Simulation summary

| Compound | Space group | System | Theory | Remark | Result | lab value |
|---|---|---|---|---|---|---|
| LiLuC | F-43m | at the lattice parameters of LiScC | WC | - | calculated direct band gap 0.639 eV | - |
| Ba3Ca3Bi2SbH3 | R32 | under an applied pressure of 4 GPa | DFT-r2SCAN | - | calculated direct band gap 0.895 eV | - |
| Na2SnH6 | Fm-3m | - | DFT-HSE06 | - | calculated direct band gap 1.886 eV | - |
| Ba4PbO5 | I4 | - | DFT-HSE06 | - | calculated direct band gap 3.745 eV | - |
| HgWO4 | I41/a | - | DFT-HSE06 | - | calculated direct band gap 3.569 eV | - |
| rhombohedral BaBiO3 | - | under +3.38% shear between [1-100] and [0001] | DFT-HSE06 | doubtful: the cells may differ in a second way, such as a distortion that only some of them made, so their differences needn't come from the stated change | calculated direct band gap 2.075 eV; ΔE vs. the undeformed cell 1.675 meV/atom; τ_shear 1.453 GPa | - |
| TaIrSn | F-43m | - | evGW0@r²SCAN | - | calculated direct band gap 2.282 eV | smallest direct gap 2.4 eV (powder, diffuse reflectance) |
| Zr2SnPtS8 | P3m1 | on the lattice of Zr2SnPtSe8 | HSE06+D3(BJ) | - | calculated direct band gap 1.955 eV | - |
| Ca4As2BrI | R-3m | under +3% shear between [11-20] and [1-100] | DFT-HSE06 | - | calculated direct band gap 2.346 eV | - |
| ScGaZnO4 | R3m | (0001) in-plane biaxial strain of +1.5%, no out-of-plane cell relaxation | DFT-PBEsol | - | calculated direct band gap 2.316 eV | - |
| AlN | Fm-3m | under an applied pressure of 10 GPa | DFT (LDA) | - | calculated direct band gap 6.359 eV | AlN (F-43m): smallest direct gap 5.93 eV (film, spectroscopic ellipsometry) |
| KHBr2 | R-3m | - | DFT-HSE06 | - | calculated direct band gap 5.601 eV | - |
| ordered In0.25Al0.75As | R3m | - | DFT-r2SCAN | - | calculated direct band gap 1.523 eV | - |
| KBaSb | P63/mmc | - | SCAN | - | calculated direct band gap 0.843 eV | - |
| CdHg2SeTe2 | I-4m2 | - | DFT-HSE06 | - | calculated direct band gap 0.352 eV; directionally averaged hole effective mass (harmonic mean) 0.077 m_e | - |
| Cd3ZnSe4 | R3m | - | DFT-HSE06 | - | calculated direct band gap 1.565 eV | - |
| Cd3ZnSe3Te | Cm | under an applied pressure of 4.5 GPa | DFT-HSE06 | - | calculated direct band gap 1.516 eV | - |
| ZrTi2SSe5 | P3m1 | at the lattice parameters of ZrSn2SSe5 | DFT-PBEsol | doubtful: the gap is so narrow that the bands may be crossed or inverted | calculated direct band gap 0.164 eV | - |
| Sn2Pt2S7Te | Cm | +3.6% shear strain between [001] and [010] | DFT-r2SCAN | - | calculated direct band gap 0.895 eV | - |
| Al7P2As3Sb2 | R3m | - | DFT-r2SCAN | - | calculated direct band gap 0.999 eV | - |
| LaSc2InN4 | I4/mmm | - | DFT-HSE06 | - | calculated direct band gap 1.170 eV | - |
| BeO2 | Pa-3 | -1% biaxial strain parallel to (001) | B1WC | - | calculated direct band gap 6.384 eV | - |
| MoSTe | R3m | - | vdW-DF-C09 | - | calculated direct band gap 1.417 eV | - |
| In3Al2GaSb6 | P31m | +1.5% biaxial strain parallel to (0001) | PBE0-1/3 | - | calculated direct band gap 1.781 eV; ΔE vs. the undeformed cell 5.136 meV/atom; direction-averaged in-plane stress σip (positive for tension) 1.700 GPa | - |
| GaAl2BN4 | I-4 | - | DFT-HSE06 | - | calculated direct band gap 4.364 eV | - |
| alpha-quartz SiO2 | P3221 | +6.75% shear strain between [1-100] and [0001] | RS-DDH | - | calculated direct band gap 10.28 eV | unstrained SiO2 (P42/mnm): optical gap 8.75 eV (single crystal, 290 K, optical absorption threshold) |
| CsNaTe | P-6m2 | - | SCAN | - | calculated direct band gap 2.088 eV | - |
| ZnSnN2 | I-42d | at the lattice parameters of ZnTiN2 | DFT-HSE06 | - | calculated direct band gap 1.567 eV | - |
| Cd6SeTe5 | P3m1 | - | r²SCAN0 | - | calculated direct band gap 2.207 eV | - |
| BaZrS3 | Cmmm | - | DFT-HSE06 | - | calculated direct band gap 1.425 eV | BaZrS3 (Pnma): band gap 1.78 eV (powder, diffuse reflectance) |
| Cs2MgZnSTe2 | Cm | - | DFT-HSE06 | - | calculated direct band gap 2.987 eV | - |
| ordered Sc0.2Al0.8N | I-4m2 | - | DFT-HSE06 | - | calculated direct band gap 3.829 eV | Sc0.2Al0.8N (alloy, P63mc): band gap 5.0 eV (film, absorption edge from spectroscopic ellipsometry) |